Simulation summary

Formula, Symmetry, Case, Method, Remark, Result, measured
double perovskite Ca₂ScOsO₆, -, "(010) facet, 11.2 Å thick film", HISS, not the ground state, total magnetic moment per atom 0.3 μB/atom, -
A15 Mo₃Al, -, "zinc dopant on a molybdenum site, 1 in every 24 substituted", HSEsol, -, average DOS within approximately ±0.4 eV of the Fermi level 0.382 states/eV per atom, -
monoclinic SnGe₄Si, Cm, "(010) facet, H-capped slab of thickness 8.2 Å", DFT (PBEsol), -, calculated Eg (direct) 1.078 eV, -
triclinic Hf₂Zr₂C₃, P-1, "(001) facet, 11.2 Å thick film", hybrid DFT (HSE06), -, calculated energy band gap 0.0 eV, -
monoclinic monocalcium aluminate (CaAl₂O₄), P2₁/m, "sodium dopant on a calcium site, 1 in every 4 substituted", hybrid DFT (HSE06), -, calculated widest gap in the density of states around EF 6.795 eV; calculated HOMO-LUMO gap 0.000 eV, -
monoclinic B₃NPAs, Cm, "(010) facet, 7.4 Å thick film", PET-MAD-S 1.6 (machine-learned potential), -, γ_surf 0.1 J/m2, -
monoclinic Sr₆S₅Se, C2/m, -, DFT (r2SCAN), -, enthalpy of formation -2.5 eV per atom, -
trigonal ordered Hf₀.₅Zr₀.₅SeTe, P-3m1, "neutral vacant zirconium site, 48-atom host supercell, chemical potentials taken from the elemental phases", rVV10, "doubtful: the cell, or its vacuum, may be too small for this result", defect formation energy 4.6 eV, -
rhombohedral RbScS₂, R-3m, "(11-20) facet, 7.6 Å thick film", hybrid DFT (HSE06), -, electron affinity χ 1.8 eV, -
monoclinic Bi₃InSb₂Te₉, Cm, "nanosheet, 2 monolayers", HSEsol+SOC, -, calculated energy band gap 0.4 eV, -
rhombohedral ZnAl₂SnO₆, R3, "neutral vacant oxygen site (site 1 of 2), 40-atom supercell", hybrid DFT (HSE06), -, calculated widest gap in the density of states around EF 2.994 eV; calculated HOMO-LUMO gap 2.994 eV, -
tetragonal lithium oxide (Li₂O), P4₂/mnm, "(001) facet, 12.2 Å thick film", DFT (PBEsol), -, ionization energy 4.9 eV, -
orthorhombic PdSe2, Pbca, -, DFT (r2SCAN), -, a-axis lattice constant 6.235 Å; lattice constant b 6.237 Å; cell length c 6.236 Å, "a = 5.72, b = 5.8, c = 7.67 Å (diffraction, on the paper's own axes)"
Sr2Pd2Ga, C2/c, "(100) surface, 9.8 Å film", r2SCAN+SOC, -, average DOS within approximately ±0.2 eV of the Fermi level 0.497 states/eV per atom, -
CuNiO2, C2/m, "(100) surface, 4.8 Å film", MACE-MPA-0 (machine-learned potential), -, γ_surf 0.8 J/m2, -
cubic ordered Hf₀.₇₅Ti₀.₂₅O₂, P-43m, "nitrogen dopant on an oxygen site (3-fold site), 1 in every 16 substituted", DFT (r2SCAN), -, net μ_spin per cell 0.999 Bohr magnetons; maximum local spin moment 0.534 Bohr magnetons, -
TaTi2Sn2Se10, P3m1, "As substituting for Se (site 9 of 10), 1 in 30", rVV10, -, energy of substitution 1.2 eV, -
MoSi2-type Au2Al, I4/mmm, "(100) surface, 8.3 Å film", vdW-DF-cx, -, work function 4.5 eV, -
IrCo2Al, P4/mmm, "(110) surface, 3.7 Å film", DFT (r2SCAN), -, γ_surf 2.0 J/m2, -
tetragonal NbV₂Ga₂, P4/mbm, "iron dopant on a vanadium site, 1 in every 12 substituted", DFT-LDA, doubtful: it includes the strain energy of another functional's geometry, energy of substitution 0.7 eV, -
monoclinic CaCrMoO₆, Cm, -, hybrid DFT (HSE06), -, total magnetic moment per atom 0.2 μB/atom, -
rhombohedral ZrTi₆Si₄, R-3m, -, DFT (PBEsol), -, cell volume per atom 16 Å³/atom, -
hexagonal TiCrIr₆, P-6m2, "nickel dopant on an iridium site (site 2 of 2), 1 in every 18 substituted", DFT (r2SCAN), -, average DOS within approximately ±0.4 eV of the Fermi level 0.597 states/eV per atom, -
orthorhombic CaAg₂GeS₄, I222, "(100) facet, 16.9 Å thick film", r2SCAN+D3(BJ), -, γ_surf 0.4 J/m2, -